Simulation summary

crystal; space group; system; method; theoretical smallest direct gap [eV]; measured
InS; P-6m2; sheet, 2 layers; PBE0@PBE; 2.829; bulk InS (Pnnm): smallest direct gap = 2.45 eV (single crystal, 290 K, electroreflectance)
2H-silicon carbide; P63mc; (10-10) slab, 10.7 Å film, hydrogen-capped; HSE06@PBE; 4.022; bulk SiC (cubic, F-43m): smallest direct gap = 6.0 eV (300 K)